First-principles data

Compound  Space group  Case  Theory  Remark  Atomic volume [Å3/atom]  experiment
GeSiC  No. 44  ε$_{biax}$ = -2% in the (001) plane  DFT (PBEsol)  -  14  -
beta-MgCl2  P-3m1  +1% biaxial strain in the (0001) plane  PET-OMat-S+D3(BJ) (machine-learned potential)  -  22  unstrained MgCl2 (P-3m1): volume = 22.68 Å³/atom (diffraction)
Zn$_{4}$Te$_{3}$S  No. 9  P1 chemical order, 42% hetero-pairs  DFT (PBEsol)  -  25  -
InGa$_{2}$AlO$_{6}$  No. 146  -2% [0001] uniaxial strain  MACE-MPA-0 (machine-learned potential)  -  10  -
Ba$_{2}$MnMoO$_{6}$  No. 139  -  DFT (PBE)  not the ground state  14  Ba2MnMoO6 (Fm-3m): volume = 13.69 Å³/atom (diffraction)
Ti5S8  C2/m  +1.2% biaxial strain in the (001) plane  SevenNet-0 (machine-learned potential)  -  19  -
Rb$_{5}$Cl$_{4}$I  No. 123  -  DFT (PBE)  -  40  -
TiV$_{2}$NbO$_{8}$  No. 65  -  MACE-MPA-0 (machine-learned potential)  -  11  -